formula & space group & functional & remark & volume [Å³ per atom] & experiment \\
\hline
Zr$_{2}$WSi$_{2}$ & P4/mbm & DFT (PBEsol) & - & 17 & - \\
Ca$_{2}$RhAgN & P4/mmm & r2SCAN meta-GGA & - & 19 & - \\
Hf$_{4}$Co$_{2}$Ni$_{2}$Si$_{5}$Ge$_{3}$ & Cm & HSE06 hybrid DFT & - & 14 & - \\
cubic GeTe & Fm-3m & rev-vdW-DF2 & - & 27 & volume = 27.16 Å³/atom (diffraction) \\
ferrous selenate & Pmn2$_{1}$ & r2SCAN meta-GGA & not the ground state & 12 & - \\
Ag$_{2}$CuAl$_{5}$ & Cmmm & MACE-MPA-0 (machine-learned potential) & - & 16 & - \\
AgCdGaTe$_{3}$ & Cc & r2SCAN meta-GGA & - & 32 & - \\
In$_{5}$AsSb$_{4}$ & Cm & r2SCAN meta-GGA & - & 34 & - \\